When Ba2CaCl6 in P-62m is calculated with HSE06, the E_f is -2.64 eV per atom.
We ran HSE06 on K3LuTa2O8 in P-3m1 (keeping the K3LuV2O8 lattice) and found that its calculated smallest direct gap is 6.090 eV.
We ran WC on YGa6AlN8 in P-42m and found that its electron effective mass m* is 0.20 m0.
When GeS2 in I-42d (-1.5% biaxial strain in the (001) plane) is calculated with r2SCAN, the cell volume per atom is 23.9 A^3/atom. Experimentally, unstrained GeS2 (I-42d) has a volume of 22.88 Å³/atom (diffraction).
When Ba2ZnCu in P4/mmm is calculated with r2SCAN (remark: doubtful), the average electron speed at the Fermi level is 3.674 10⁵ m/s.
We ran HSE06 on PtIn2 in Fm-3m (+1.2% biaxial strain in the (111) plane) (remark: without LO-TO splitting) and found that its highest Γ-point phonon frequency is 137 1/cm.
When MgSnO3 in P2_1/m ([010] axis strained by -2.4%, remaining dimensions unchanged) is calculated with PBEsol, the lowest optical phonon frequency at Γ (imaginary shown as negative) is 90.98 1/cm.
We ran PBEsol on Ge3Si11 in R3m and found that its bulk elastic modulus is 89 GPa.
When ordered Hg0.25Mg0.75S0.5Se0.5 in Pmm2 is calculated with r2SCAN, the electron effective mass m* is 0.23 m0.
We ran PET-OMAD-S (machine-learned potential) on CsLiTe in P-6m2 (remark: without LO-TO splitting) and found that its highest Γ-point phonon frequency is 316 1/cm.
We ran rVV10 on ordered BiSI0.75Cl0.25 in Cm and found that its shear modulus (VRH average) is 11.72 GPa, its Young's modulus E in the Hill approximation is 30.28 GPa and its isotropic Poisson ratio (VRH) is 0.292.
When Li2TiO3 in Cmmm (keeping the Li2ZrO3 lattice) is calculated with HSE06, the calculated VBM–CBM gap is 3.13 eV.
We ran HSE06 on LaScTa2O8 in C2 ((100)-plane biaxial strain: -2%) and found that its calculated smallest direct gap is 5.423 eV.
When B11 TiAu in P4/nmm is calculated with HSE06, the density of states within about 0.2 eV of the Fermi energy is 0.414 states/eV per atom and the average electron speed at the Fermi level is 5.425 10⁵ m/s.
When Sc3BiSeTe5 in Cm (-1% biaxial strain in the (100) plane) is calculated with M05-2X, the calculated VBM–CBM gap is 3.43 eV.
When VRhSb in F-43m is calculated with HSE06, the density of states within about 0.2 eV of the Fermi energy is 0.542 states/eV per atom, the DOS spin polarization near EF is 20.29 % and the maximum spin magnetic moment on a single atom is 1.905 Bohr magnetons.
We ran r2SCAN on Cs2AgSbCl6 double perovskite in Fm-3m (remark: without LO-TO splitting) and found that its highest Γ-point phonon frequency is 271 1/cm. Experiment gives Cs2AgSbCl6 (Fm-3m) a highest zone-centre phonon of 288 cm⁻¹ (powder, Raman).
When Cs2SeI4 in I4/mmm ((001)-plane biaxial strain: +1.2%) is calculated with r2SCAN+D3(BJ), the static relative permittivity is 6.8.
When Ti2W2CN in I-4m2 is calculated with r2SCAN, the cell volume per atom is 12.4 A^3/atom.
We ran PET-OMAD-S (machine-learned potential) on Ba3SrIn4N4 in I4mm and found that its bulk elastic modulus is 53 GPa.
When K6S2Se in I4/mmm is calculated with PET-OMat-S (machine-learned potential), the shear modulus (VRH average) is 8.22 GPa, the Young's modulus E in the Hill approximation is 21.16 GPa, the elastic stiffness c11 is 26.53 GPa, the elastic stiffness c12 is 12.88 GPa, the elastic stiffness c13 is 9.80 GPa and the elastic stiffness c33 is 30.62 GPa.
When KZrPO5 in C2/c (keeping the AgZrPO5 lattice) is calculated with r2SCAN, the average nearest-neighbor distance is 1.754 Å and the mean distance d_avg of the 3 nearest atoms from the K site is 2.463 Å.
We ran PBEsol on GaAl2As2Sb in Imm2 (remark: doubtful) and found that its electron effective mass m* is 0.35 m0.
When ordered Cs0.5Rb0.5LaO2 in P-6m2 ((0001)-plane biaxial strain: +3%) is calculated with r2SCAN (remark: without LO-TO splitting), the highest Γ-point phonon frequency is 409 1/cm.